First-principles data

Sc2ZnN [Cmcm, #63] / PET-MAD-S 1.6 (machine-learned potential) / mean atomic volume 15.0 Å3/atom
Tl2ZrF6 [P-3m1, #164] / HSE06 / mean atomic volume 18.4 Å3/atom
Hf2MoZn2 [Cmmm] / PET-MAD-S 1.6 (machine-learned potential) / mean atomic volume 17.6 Å3/atom
Ba2NH [P-3m1] / PET-OMAD-S (machine-learned potential) / mean atomic volume 22.4 Å3/atom [observed: Ba2NH (R-3m): volume 23.97 Å³/atom (293 K, diffraction)]
MnTi2S4 [C2/m, #12] / PET-OMat-S (machine-learned potential) / mean atomic volume 17.1 Å3/atom
In3Se4 [Fd-3m] / LDA / mean atomic volume 26.7 Å3/atom
KNa2P [Pmmn, #59] / r2SCAN+D3(BJ) / mean atomic volume 26.8 Å3/atom
LiRhZn [Pm, #6] / PET-MAD-S 1.6 (machine-learned potential) / mean atomic volume 13.0 Å3/atom
Y2MnSeS3 [R-3m, #166] / PBEsol / mean atomic volume 24.0 Å3/atom
Sc2Ti2Ni7Pd5 [I-42m, #121] / MACE-MPA-0 (machine-learned potential) / mean atomic volume 13.8 Å3/atom
Mo3S2Se3Te [Cm, #8] / PET-OMAD-S+D3(BJ) (machine-learned potential) / mean atomic volume 18.5 Å3/atom
YInSe3 [R3m, #160] / rVV10 / mean atomic volume 29.5 Å3/atom
Sn4GeTe5 [I4, #79] / r2SCAN / mean atomic volume 31.7 Å3/atom
Sr5Ta4O15 [P-3m1] / HSE06 / mean atomic volume 13.4 Å3/atom
PbZnO2 [P4mm, #99] / rev-vdW-DF2 / mean atomic volume 17.7 Å3/atom
KAu2AsSe4 [I222, #23] / PBEsol (remark: doubtful: two programs disagree under PBEsol) / mean atomic volume 27.8 Å3/atom